{"formula": "LiB6", "sg": "Cmmm", "xc": "PBE", "net magnetic moment [μB per atom]": 0.0}
{"formula": "AsMnSr", "sg": "P63/mmc", "xc": "r2SCAN", "computed band gap [eV]": 0.0}
{"formula": "vanadium tetrafluoride (VF4)", "sg": "P21/c", "xc": "r2SCAN+U", "largest atomic moment [μB]": 0.75, "magnetisation [T]": 0.00, "lead of parallel spins over the best other order [meV per magnetic atom]": -8}
{"formula": "As7Ba2Ni5", "sg": "P-4m2", "xc": "r2SCAN", "formation energy [eV per atom]": -0.5}
{"formula": "Ag(VO)2(PO4)2", "sg": "P21/c", "xc": "r2SCAN+U", "volume [Å³ per atom]": 12, "experiment": "volume 12.06 Å³/atom (diffraction)"}
{"formula": "SrAlSiH", "sg": "P3m1", "xc": "r2SCANh", "net magnetic moment [μB per atom]": 0.0}
{"formula": "cesium hexafluorozirconate (Cs2ZrF6)", "sg": "P-3m1", "xc": "r2SCAN", "volume [Å³ per atom]": 20, "experiment": "volume 19.81 Å³/atom (diffraction)"}
{"formula": "ordered Na0.2Li0.8F", "sg": "C2/m", "xc": "r2SCAN", "density [g/cm³]": 2.73, "energy above competing phases [meV/atom]": 33, "cohesive energy [eV/atom]": 4.27}
{"formula": "BiF6KNa2", "sg": "Pmn21", "xc": "a learned potential, on a structure that the potential relaxed and DFT didn't", "volume by a learned potential, on a structure that it relaxed and DFT didn't [Å³ per atom]": 13.47, "formation energy by a learned potential, on a structure that it relaxed and DFT didn't [eV per atom]": -2.717, "energy above rivals by a learned potential, on a structure that it relaxed and DFT didn't [meV per atom]": 55}
{"formula": "Cs3AuSe", "sg": "Cmcm", "xc": "PBE", "volume [Å³ per atom]": 54}
{"formula": "thorium nitride iodide (ThNI)", "sg": "P4/nmm", "xc": "vdW-DF-cx", "net magnetic moment [μB per atom]": 0.0}
{"formula": "EuPtSb", "sg": "Pnma", "xc": "r2SCAN", "net magnetic moment [μB per atom]": 0.0}
{"formula": "LiTi2Tc", "sg": "Fm-3m", "xc": "r2SCAN", "density [g/cm³]": 5.58, "cohesive energy [eV/atom]": 4.44, "states at Fermi level [per eV per atom]": 1.032}
{"formula": "sodium tetrafluoroborate (NaBF4)", "sg": "P212121", "xc": "r2SCAN", "net magnetic moment [μB per atom]": 0.0}
{"formula": "Cs3InSn5", "sg": "I4mm", "xc": "r2SCAN", "volume [Å³ per atom]": 49}
{"formula": "Br5Cs3Zn", "sg": "I4/mcm", "xc": "r2SCAN+rVV10", "density [g/cm³]": 4.23, "energy above competing phases [meV/atom]": -2, "cohesive energy [eV/atom]": 3.04}
{"formula": "BeF5Sb", "sg": "P4/n", "xc": "r2SCAN+rVV10", "formation energy [eV per atom]": -2.9}
{"formula": "NaSbSn", "sg": "P3m1", "xc": "r2SCAN", "density [g/cm³]": 4.54, "energy above competing phases [meV/atom]": 15, "cohesive energy [eV/atom]": 2.58}
{"formula": "half-Heusler TiPtSn", "sg": "F-43m", "xc": "r2SCAN", "density [g/cm³]": 10.13, "energy above competing phases [meV/atom]": -258, "cohesive energy [eV/atom]": 5.45}
{"formula": "B2LaRu3", "sg": "P6/mmm", "xc": "PBE", "computed band gap [eV]": 0.0}
{"formula": "BaFMnSb", "sg": "P4/nmm", "xc": "r2SCAN+U", "volume [Å³ per atom]": 25}
{"formula": "ordered Mg1.5Cd1.5MnTe4", "sg": "P21/m", "xc": "r2SCAN+rVV10", "density [g/cm³]": 4.76, "energy above competing phases [meV/atom]": 31, "cohesive energy [eV/atom]": 2.96}
{"formula": "CsCuTe3U", "sg": "Cmcm", "xc": "r2SCAN+rVV10", "largest atomic moment [μB]": 2.17, "magnetisation [T]": 0.00, "lead of parallel spins over the best other order [meV per magnetic atom]": -6}
{"formula": "Ga3Lu", "sg": "P63/mmc", "xc": "r2SCAN", "density [g/cm³]": 8.77, "energy above competing phases [meV/atom]": 14, "cohesive energy [eV/atom]": 3.70, "states at Fermi level [per eV per atom]": 0.26}
{"formula": "Br4I2LiNb", "sg": "P1", "xc": "HSEsol", "volume [Å³ per atom]": 32}
{"formula": "BaSrFeO4", "sg": "Aea2", "xc": "r2SCAN+U", "volume [Å³ per atom]": 14}
{"formula": "chromium diboride (CrB2)", "sg": "P63/mmc", "xc": "r2SCAN", "volume [Å³ per atom]": 7, "experiment": "CrB2 (P6/mmm): volume 7.82 Å³/atom (diffraction)"}
{"formula": "Sn3Sr5", "sg": "I4/mcm", "xc": "PBE", "volume [Å³ per atom]": 38, "experiment": "volume 36.60 Å³/atom (diffraction)"}
{"formula": "ordered Ta1.5Nb0.5B2S", "sg": "P3m1", "xc": "r2SCAN+rVV10", "largest atomic moment [μB]": 0.15, "magnetisation [T]": 0.06, "size of the spin polarisation at Fermi level [%]": 39, "lead of parallel spins over the best other order [meV per magnetic atom]": 0.0}
{"formula": "Fe3Ni4As4", "sg": "P4mm", "xc": "r2SCAN", "net magnetic moment [μB per atom]": 0.2}
{"formula": "Rb4Pb4Sn5", "sg": "I4mm", "xc": "r2SCAN", "net magnetic moment [μB per atom]": 0.0}
{"formula": "Cr2ISeTe", "sg": "Pnma", "xc": "r2SCAN", "remark": "the magnetic order is undecided", "largest atomic moment [μB]": 3.52, "magnetisation [T]": 0.54, "lead of parallel spins over the best other order [meV per magnetic atom]": 0.5}